According to GGA-PBEsol, tetragonal VIr has an average volume per atom of 13.5 A^3/atom. Experiment gives VIr (P4/mmm) a volume of 13.79 Å³/atom (diffraction).
At the r2SCAN meta-GGA level, AlB2As3 (space group P63mc) shows a calculated energy gap of 0.42 eV.
According to r2SCAN+D3(BJ), CClN (space group I4mm) (at 3 GPa) has a hole eff. mass (directional harmonic avg.) of 1.201 m_0.
According to GGA-PBEsol, Nb4InAlC2 (space group P-6m2) has an electronic density of states near the Fermi level (within about 0.2 eV) of 0.429 states/eV per atom.